DFT results

HSE06 run on Hg3 S2 Se2 Zn1 (Pmm2, orthorhombic), Br replacing Se, 1 of 8 replaced (remark: doubtful: it includes the strain energy of another functional's geometry) finished: substitutional energy = 0.4 eV
HSE06 run on AgFe2GaTe4 (I-42m), Rh substituting for Fe, 1 in 8 finished: theoretical largest energy gap near the Fermi level = 1.198 eV, theoretical energy separation between the highest filled and lowest empty states = 1.198 eV, net μ_spin per cell = 1 μB, highest spin magnetic moment among all atomic sites = 3.596 μB
vdW-DF-cx run on I1 La1 Pt1 (P-3m1, trigonal), 2D sheet, 1-layer-thick film finished: cleavage energy Ecl = 0.3 J/m^2
r2SCAN run on Hf2 Pd9 Pt3 Sc2 (I4/mmm, tetragonal) finished: volume per atom = 16 Å³ per atom
Stillinger-Weber (force field) run on CdSe (cadmium selenide) (P42/mnm, tetragonal) finished: volume per atom = 30 Å³ per atom; vs measured: CdSe (P63mc): volume = 28.05 Å³/atom (diffraction)
r2SCAN+SOC run on PtAg (R-3m), (10-11) surface, 9.6 Å film (remark: doubtful: it includes the strain energy of another functional's geometry) finished: surface energy = 1.4 J/m^2
HSE06 run on Cu1 Pt2 (R-3m, rhombohedral), (10-11) slab, film thickness 11.6 Å finished: work function Φ = 5.5 eV
PBEsol+SOC run on GdTe2 (P4/nmm), (100) surface, 8.8 Å film finished: magnetic moment per atom = 2.3 μ_B/atom
HSEsol run on skippenite (Bi2Se2Te) (R-3m) finished: theoretical largest energy gap near the Fermi level = 1.235 eV, theoretical energy separation between the highest filled and lowest empty states = 1.235 eV; vs measured: Bi2Se2Te (alloy, R-3m): band gap = 0.25 eV (ARPES at 10-80 K)
HSE06 run on Hf1 In2 O7 Si1 (Cm, monoclinic), (010) slab, film thickness 4.4 Å finished: surface energy = 1.2 J/m^2
MACE-MPA-0 (machine-learned potential) run on Cu5 Ru1 (C2/m, monoclinic), neutral Cu vacancy (next to 12 Cu), Ru-rich environment, 30 atoms per supercell finished: formation energy E_f = 1.2 eV
PBEsol run on TiTaZnC, (11-20) film, about 9 Å thick (on the ordered crystal's own axes), with Hf for the outermost Ti finished: electronic DOS in a window of about ±0.2 eV centered on the Fermi energy = 0.572 states/eV per atom
PET-OMAD-S (machine-learned potential) run on In2GaAlN2P2 (Pm) finished: volume per atom = 18 Å³ per atom
HSE06 run on Bi3 Se1 Te2 (P-3m1, trigonal), Mo replacing Bi (site 2 of 3), 1 of 18 replaced finished: theoretical energy separation between the highest filled and lowest empty states = 0.000 eV, net μ_spin per cell = 3 μB, highest spin magnetic moment among all atomic sites = 2.455 μB
vdW-DF2 run on Y5PdAl4 (P4/mmm), (110) surface, 10.0 Å film (remark: doubtful: it includes the strain energy of another functional's geometry) finished: surface energy = 0.9 J/m^2
r2SCAN run on Br3 Rb1 Tl1 (R-3, rhombohedral), neutral Tl vacancy (site 1 of 2), supercell size: 40 atoms finished: average outward displacement of the defect's nearest neighbors = 0.221 Å, largest displacement of a host atom = 0.828 Å